First-principles data

PBE gives HfZrNbN3 in I4mm (+0.8% biaxial strain in the (001) plane) a volume of 11.7 Å³/atom.
PET-OMat-S (machine-learned potential) gives LaY3Al8 in P-4m2 a volume of 20.9 Å³/atom.
PBEsol gives HfVO4 in No. 119 a volume of 12.4 Å³/atom.
GFN1-xTB (tight binding) gives HfZr3S8 in P-42m (at 1.5 GPa) a volume of 20.3 Å³/atom.
PBEsol predicts that HgP4 in P21/c has a volume of 20.8 Å³/atom.
r2SCAN predicts that hexagonal sodium antimonide has a volume of 29.0 Å³/atom. When Na3Sb (P63/mmc) is measured, the volume is 29.48 Å³/atom (diffraction).
CHGNet 0.3.0 (machine-learned potential) gives SnGe7 in No. 8 (under biaxial strain of -2% in the (001) plane) a volume of 25.1 Å³/atom.
vdW-DF-C09 predicts that CrPC in No. 166 (under 3 GPa pressure) has a volume of 10.4 Å³/atom.